## fluorite-type platinum dialuminide
LAK results
D(E) averaged from about 0.4 eV below to about 0.4 eV above E_F: 0.372 states/eV per atom

## AlInGa2N2As2 [Pmm2], Hg substituting for Ga (site 1 of 4), 12.5% Hg
PBE+D3 results
D(E) averaged from about 0.4 eV below to about 0.4 eV above E_F: 0.173 states/eV per atom

## PbAu2Ca2 [P4/mbm]
PBEsol results
D(E) averaged from about 0.4 eV below to about 0.4 eV above E_F: 0.456 states/eV per atom

## L12 Ir3Ta, neutral C interstitial defect (C_i), 32 atoms per supercell
LDA results
D(E) averaged from about 0.4 eV below to about 0.4 eV above E_F: 0.400 states/eV per atom

## SnSi7 [P3m1]
GFN1-xTB (tight binding) results
D(E) averaged from about 0.4 eV below to about 0.4 eV above E_F: 0.115 states/eV per atom

## FeMnV2 [P4/mmm], Cr incorporated on the Fe sublattice (Cr_Fe), doped with 12.5% chromium
r2SCAN results
remark: doubtful
D(E) averaged from about 0.4 eV below to about 0.4 eV above E_F: 0.526 states/eV per atom
electron spin polarization in an energy window around E_F: 24.65 %
net spin magnetisation per cell: 6.666 Bohr magnetons
highest spin magnetic moment among all atomic sites: 2.871 Bohr magnetons

## WMoTe4, sheet
revPBE results
D(E) averaged from about 0.4 eV below to about 0.4 eV above E_F: 0.248 states/eV per atom

## CuTaS2 [P6_3mc], Zr incorporated on the Ta sublattice (ZrTa), on 1 of 8 sublattice sites
revPBE results
D(E) averaged from about 0.4 eV below to about 0.4 eV above E_F: 0.097 states/eV per atom

## fcc nickel
r2SCAN results
D(E) averaged from about 0.4 eV below to about 0.4 eV above E_F: 1.202 states/eV per atom
electron spin polarization in an energy window around E_F: -77.39 %
highest spin magnetic moment among all atomic sites: 0.749 Bohr magnetons
experiment: ordered moment = 0.6 μB (for Ni, reduced to saturation at 0 K)

## TiY3O6 [P-62m], P incorporated on the O sublattice (PO) (next to 2 Ti), doped with 16.7% phosphorus
LDA results
D(E) averaged from about 0.4 eV below to about 0.4 eV above E_F: 0.010 states/eV per atom
net spin magnetisation per cell: 0.000 Bohr magnetons
highest spin magnetic moment among all atomic sites: 0.000 Bohr magnetons

## Ga2Al2N2AsP [Pm]
AM05 results
D(E) averaged from about 0.4 eV below to about 0.4 eV above E_F: 0.112 states/eV per atom

## niobium gallium carbide [P6_3/mmc], neutral vacancy on the Ga sublattice (VGa), 32 atoms per supercell
rev-vdW-DF2 results
D(E) averaged from about 0.4 eV below to about 0.4 eV above E_F: 0.427 states/eV per atom

## WNbS2Te2 [P-6m2], neutral vacancy on the S sublattice (VS), 24 atoms per supercell
rev-vdW-DF2 results
remark: doubtful
D(E) averaged from about 0.4 eV below to about 0.4 eV above E_F: 0.397 states/eV per atom

## WTi9Ge6 [Amm2]
PBE results
D(E) averaged from about 0.4 eV below to about 0.4 eV above E_F: 0.805 states/eV per atom

## Pb3CdSn2Te4Se2 [Cmmm]
r2SCAN results
D(E) averaged from about 0.4 eV below to about 0.4 eV above E_F: 0.090 states/eV per atom

## Cu5Ag3 [I4/mmm]
r2SCAN results
D(E) averaged from about 0.4 eV below to about 0.4 eV above E_F: 0.295 states/eV per atom
G_H: 44.31 GPa
polycrystalline Young's modulus (Hill): 119.7 GPa
Poisson's ratio from the Hill-averaged bulk and shear moduli: 0.351
longitudinal wave speed c_L in a polycrystal: 4.461 km/s
polycrystalline transverse sound velocity: 2.136 km/s

## MoW2NbS8 [P-6m2]
r²SCAN+SOC results
remark: doubtful
D(E) averaged from about 0.4 eV below to about 0.4 eV above E_F: 0.184 states/eV per atom

## Na2H [P-3m1]
optB88-vdW results
D(E) averaged from about 0.4 eV below to about 0.4 eV above E_F: 0.183 states/eV per atom

## hcp indium [P6_3/mmc], Al at a substitutional site (AlIn), on 1 of 36 sublattice sites
PBE results
D(E) averaged from about 0.4 eV below to about 0.4 eV above E_F: 0.486 states/eV per atom

## VZrC2 [R-3m]
r2SCAN results
D(E) averaged from about 0.4 eV below to about 0.4 eV above E_F: 0.405 states/eV per atom

## NbTaSe8 [P422]
r2SCAN results
D(E) averaged from about 0.4 eV below to about 0.4 eV above E_F: 0.249 states/eV per atom

## VWS4 [Amm2], neutral S-on-W antisite (S_W), -3% biaxial strain in the (10-10) plane, 24-atom supercell
PBE+D3(BJ) results
D(E) averaged from about 0.4 eV below to about 0.4 eV above E_F: 0.474 states/eV per atom
electron spin polarization in an energy window around E_F: -9.39 %
highest spin magnetic moment among all atomic sites: 0.403 Bohr magnetons

## FeLiSrO3 [P2/m], F incorporated on the O sublattice (FO) (site 4 of 4), doped with 16.7% fluorine
PBEsol results
D(E) averaged from about 0.4 eV below to about 0.4 eV above E_F: 0.355 states/eV per atom
net spin magnetisation per cell: 5 Bohr magnetons
highest spin magnetic moment among all atomic sites: 2.249 Bohr magnetons

## HfMoN2 [P-6m2], neutral N interstitial, 36-atom cell
PBE results
D(E) averaged from about 0.4 eV below to about 0.4 eV above E_F: 0.234 states/eV per atom